DFT results

We ran HSE06 on MgBe2Sb2 (space group P-3m1, No. 164) and found that its density of states within about 0.2 eV of the Fermi level is 0.042 states/eV per atom. We ran r2SCAN on Rh3Si (space group I4/mcm, No. 140) and found that its density of states within about 0.2 eV of the Fermi level is 0.785 states/eV per atom. When Sc2HfAlN (space group P4/mmm, No. 123) is calculated with HSE06, the density of states within about 0.2 eV of the Fermi level is 0.415 states/eV per atom. When TiAu2 (space group I4/mmm, No. 139) (+2.4% uniaxial strain parallel to [100]) is calculated with PBEsol+SOC, the density of states within about 0.2 eV of the Fermi level is 0.610 states/eV per atom, the largest spin moment on one atom is 0.253 μB and the largest orbital moment on one atom, in size is 0.048 μB. When Ni2AuCd (space group P4/mmm, No. 123) (+1% uniaxial strain parallel to [100]) is calculated with r2SCAN, the density of states within about 0.2 eV of the Fermi level is 0.917 states/eV per atom, the mean Fermi velocity is 3.028 10⁵ m/s, the energy relative to the unstrained cell is 0.146 meV/atom and the uniaxial stress, positive in tension is 0.687 GPa. We ran r²SCAN+D3(BJ) on Hf3Ti2In (space group Cmmm, No. 65) (at 3 GPa) and found that its density of states within about 0.2 eV of the Fermi level is 1.103 states/eV per atom. We ran r²SCAN+rVV10 on MoRu4Al3 (space group P4/mmm) and found that its density of states within about 0.2 eV of the Fermi level is 0.339 states/eV per atom. We ran r²SCAN+D3(BJ)-ATM on ScAuIn5 (space group P4/mmm, No. 123) and found that its density of states within about 0.2 eV of the Fermi level is 0.433 states/eV per atom. We ran rMS-RPBEl on TiNbNi2Zn2 (space group P-3m1, No. 164) (+1% uniaxial strain parallel to [1-100]) and found that its density of states within about 0.2 eV of the Fermi level is 0.433 states/eV per atom. We ran r²SCAN+SOC on Ti2TaVC4 (space group R-3m) and found that its density of states within about 0.2 eV of the Fermi level is 0.318 states/eV per atom. When CsCl-type RuSi (space group Pm-3m, No. 221) is calculated with LDA, the density of states within about 0.2 eV of the Fermi level is 0.112 states/eV per atom. When Zr3ON (space group R32, No. 155) is calculated with r2SCAN, the density of states within about 0.2 eV of the Fermi level is 0.406 states/eV per atom. When A15 V3Sn is calculated with LDA, the density of states within about 0.2 eV of the Fermi level is 1.637 states/eV per atom. We ran vdW-DF2 on Zr3CuZn2 (space group P4mm) and found that its density of states within about 0.2 eV of the Fermi level is 0.726 states/eV per atom. We ran r2SCAN on AlB4P4Sb (space group Imm2, No. 44) and found that its density of states within about 0.2 eV of the Fermi level is 0.022 states/eV per atom, its shear modulus (Hill average) is 108.3 GPa, its Young's modulus (Hill average) is 255.1 GPa, its Poisson's ratio (Hill average) is 0.178, its Vickers hardness (empirical estimate) is 16.36 GPa and its longitudinal speed of sound in a polycrystal is 8.733 km/s. We ran AM05 on IrPdO4 (space group Cmmm, No. 65) (ε_biax = +2.25% in the (001) plane) and found that its density of states within about 0.2 eV of the Fermi level is 0.834 states/eV per atom and its largest spin moment on one atom is 0.000 μB. When L21 Co2FeAl (+0.75% uniaxial strain parallel to [111]) is calculated with optB88-vdW, the density of states within about 0.2 eV of the Fermi level is 0.286 states/eV per atom, the mean Fermi velocity is 5.928 10⁵ m/s, the spin polarisation near the Fermi level is 49.80 %, the largest spin moment on one atom is 2.698 μB, the energy relative to the unstrained cell is 0.606 meV/atom and the uniaxial stress, positive in tension is 2.343 GPa. In experiments on CoFe0.5Al0.5 (Pm-3m), the ordered moment is 2.68 μB (film, 10 nm, for Fe, 300 K, XMCD sum rules). We ran LDA on ordered CdS0.6Se0.4 (space group Immm, No. 71) and found that its density of states within about 0.2 eV of the Fermi level is 0.226 states/eV per atom. We ran PBEsol on W2TaB2 (space group P4/mbm) and found that its density of states within about 0.2 eV of the Fermi level is 0.483 states/eV per atom, its shear modulus (Hill average) is 190.1 GPa, its Young's modulus (Hill average) is 476.8 GPa, its elastic constant C11 is 592.5 GPa, its elastic constant C12 is 167.7 GPa and its elastic constant C13 is 209.1 GPa. When LaInO (space group P4/nmm) is calculated with r2SCAN (remark: doubtful), the density of states within about 0.2 eV of the Fermi level is 0.434 states/eV per atom. When WC-type TaC (space group P-6m2) (+3.38% shear strain between [11-20] and [1-100]) is calculated with PBEsol, the density of states within about 0.2 eV of the Fermi level is 0.810 states/eV per atom, the mean Fermi velocity is 3.748 10⁵ m/s, the energy relative to the unstrained cell is 7.088 meV/atom and the shear stress is 5.895 GPa. We ran MS2 on Y3Ga (space group P4/mmm, No. 123) and found that its density of states within about 0.2 eV of the Fermi level is 1.081 states/eV per atom and its mean Fermi velocity is 2.464 10⁵ m/s. We ran HSE06 on Ni2GaSi (space group P6_3/mmc, No. 194) (cell parameters taken from Ni2GaAl) and found that its density of states within about 0.2 eV of the Fermi level is 0.220 states/eV per atom. When Hf3ZrCN2 (space group I4mm) (on the lattice of Hf3NbCN2) is calculated with optB88-vdW, the density of states within about 0.2 eV of the Fermi level is 0.490 states/eV per atom.